Computed values

Within DFT-LDA, GeSiC2 (P-4m2) is found to have a formation energy of 0.07 eV per atom.
Al3N2As (P3m1) was studied in r²SCAN+rVV10, where its electronic DOS in a window of about ±0.2 eV centered on the Fermi energy equals 0.191 states/eV per atom, its Drude ħω_p (rms average over x, y and z) equals 4.364 eV, its in-plane Drude plasma frequency equals 4.692 eV, its c-axis Drude plasma frequency equals 3.620 eV, its product of resistivity and electron mean free path, averaged over directions equals 18.97 10⁻¹⁶ Ω m² and its ρλ perpendicular to the c-axis equals 17.03 10⁻¹⁶ Ω m².
Within MACE-MPA-0+D3(BJ) (machine-learned potential), zinc-blende BeSe (F-43m) (at 20 GPa) is found to have a cell volume per atom of 14.5 Å³/atom.
Within r²SCAN, zinc-blende AlP (F-43m) (+2% biaxial strain in the (001) plane, other dimensions held) is found to have an elastic strain energy of 10.08 meV atom⁻¹ and a mean in-plane stress σ∥ (positive = tensile) of 3.791 GPa.
Al3PAs2 (P3m1) (-2% biaxial strain in the (10-10) plane) was studied in PET-OMat-S+D3(BJ) (machine-learned potential), where its elastic strain energy equals 8.349 meV atom⁻¹ and its mean in-plane stress σ∥ (positive = tensile) equals -3.099 GPa.
the titanium tantalum nitride TiTaN2 (P-6m2) was studied in PET-OMat-S (machine-learned potential), where its min. optical phonon freq. at Γ (imag. as negative) equals 175.3 cm^-1.
TiVC2 (P4/mmm) was studied in GGA-PBEsol (remark: without LO-TO splitting), where its highest optical phonon frequency at Γ equals 692 cm^-1.
Within PBE0@PBE, inverse perovskite LiBaF3 (at 4 GPa) is found to have a calculated direct gap Eg,dir of 9.745 eV. Measurements on LiBaF3 (Pm-3m) at ambient pressure find an optical gap of 10.08 eV (single crystal, VUV absorption edge).
Within GGA-PBE, alpha-Hf is found to have an electronic DOS in a window of about ±0.2 eV centered on the Fermi energy of 0.797 states/eV per atom, an average electron speed at the Fermi level of 3.633 10⁵ m/s, a Drude ħω_p (rms average over x, y and z) of 4.144 eV, an in-plane Drude plasma frequency of 4.076 eV, a c-axis Drude plasma frequency of 4.276 eV and a product of resistivity and electron mean free path, averaged over directions of 13.91 10⁻¹⁶ Ω m².
Within GGA-PBEsol, the aluminum indium phosphide AlInP2 (P-4m2) is found to have a transverse wave speed cT in a polycrystalline solid of 3.199 km s⁻¹ and an elastic Debye temperature θD of 375.1 K.
Pd2GeSi (P4/mmm) was studied in PET-OMat-S (machine-learned potential), where its formation energy equals -0.32 eV per atom.
Within GGA-PBEsol, the calcium chromium oxide CaCrO4 (I4_1/amd) is found to have a unit cell dimension a of 7.226 Å, a cell parameter along the c axis of 6.222 Å, a density of 3.191 g/cm3 and an average nearest-neighbour interatomic distance of 1.767 Å. Measurements on CaCrO4 (I41/amd) find a = 7.25, c = 6.34 Å (ZrSiO4 type) and a density of 3.12 g/cm³.
the aluminum arsenide AlAs (at 2 GPa) was studied in GGA-PBEsol, where its VRH shear modulus G equals 40.21 GPa, its modulus of elasticity (Hill average) equals 103.4 GPa, its single-crystal elastic constant C11 equals 115.5 GPa, its single-crystal elastic constant C12 equals 62.84 GPa and its single-crystal elastic constant C44 equals 53.39 GPa. As measured, AlAs (F-43m) at ambient pressure has a shear modulus of 44 GPa and a Young's modulus of 116 GPa. As measured, AlAs (zinc blende, F-43m) at ambient pressure has a C11 of 119.3 GPa (300 K) and a C44 of 57.2 GPa (300 K). As measured, AlAs (zincblende, F-43m) at ambient pressure has a C12 of 57.5 GPa.
zinc-blende SiGe (F-43m) was studied in GGA-PBE, where its cell volume per atom equals 22.1 Å³/atom.
Within GGA-PBEsol, the gallium indium phosphide GaIn2P3 (P3m1) is found to have a single-crystal elastic constant C33 of 140.8 GPa, a single-crystal elastic constant C44 of 32.27 GPa, a Poisson's ratio (Hill) of 0.279, an empirical Vickers hardness estimate of 5.521 GPa, a vL (polycrystal) of 5.096 km s⁻¹ and a transverse wave speed cT in a polycrystalline solid of 2.820 km s⁻¹.
AlB2-type ZrB2 (P6/mmm) was studied in GGA-PBEsol, where its unit cell dimension a equals 3.155 Å, its cell parameter along the c axis equals 3.511 Å, its density equals 6.191 g/cm3, its average nearest-neighbour interatomic distance equals 2.058 Å and its average distance from Zr to its 12 nearest neighbors equals 2.530 Å. As measured, it has a = 3.169, c = 3.532 Å (C32) and a density of 6.09 g/cm³ (AlB2 type, X-ray density).